1. SbPS4 (I41): PBE mean atomic volume 32.3 Å^3/atom; vs measured: SbPS4 (P-1): volume 25.58 Å³/atom (293 K, diffraction)
2. SbAs7 (#1): r2SCAN+rVV10 mean atomic volume 24.8 Å^3/atom